1. Au₂S₆TeV₃ (P6̄2m): PBEsol (remark: doubtful: the average over energy may be far from the value at the Fermi level itself, and can even change the other way) density of states within about 0.4 eV of the Fermi energy 0.395 states/eV per atom
2. PbGe (I-4m2): PBEsol V/N 24.9 Å³/atom
3. GeO₂Pb (Pnma): rev-vdW-DF2 heat of formation -1.30 eV/atom
4. Te-I: PBEsol V/N 31.7 Å³/atom; vs experiment: volume = 33.99 Å³/atom (diffraction)
5. CuAl (P-6m2), -1.5% uniaxial strain along [0001]: PBE minimum optical phonon frequency ω_min at the Γ point (imaginary modes negative) 179.4 cm^-1
6. CdHgSTe (P3m1): PBE V/N 31.6 Å³/atom
7. HfZrNb2S8 (C2/m): PBE heat of formation -1.25 eV/atom
8. C₄HfNbTa₂ (Cmmm), +3% uniaxial strain along [100], other dimensions held: PBEsol density of states within about 0.2 eV of the Fermi energy 0.313 states/eV per atom
9. AlO₄Ta (Cmmm): HSE06 calculated bandgap energy 3.40 eV
10. MgCdZn2O4 (P3m1): PBE+D3 (remark: doubtful: it includes the strain energy of another functional's geometry) heat of formation -1.62 eV/atom
11. Ag₂Au₄NiPt (P4/mmm): EAM (force field) V/N 16.1 Å³/atom
12. 2H-SiC (P63mc), started as wurtzite: PET-MAD-S 1.6 (machine-learned potential) ΔE relative to P63mc 9.76 meV/atom
13. PbSe₂Ta (P6̄m2), -1% uniaxial strain along [11-20]: PBE V/N 24.8 Å³/atom; vs experiment: unstrained PbSe2Ta (P-6m2): volume = 23.96 Å³/atom (diffraction)
14. O₂Ti (P4₂/nmc): PBE V/N 10.2 Å³/atom; vs experiment: O2Ti (P42/mnm): volume = 10.41 Å³/atom (diffraction)
15. face-centered cubic Pd: PBEsol density of states within about 0.2 eV of the Fermi energy 2.126 states/eV per atom, mean Fermi velocity ⟨v_F⟩ 2.945 10⁵ m/s
16. Pb₃SeTe₂ (C2/m): r2SCAN D_calc 8.013 g cm⁻³, average nearest-neighbor distance 3.154 Å, a-axis lattice constant 7.858 Å, b-axis lattice constant 13.62 Å, c lattice constant 7.857 Å, β (conventional cell) 109.5 °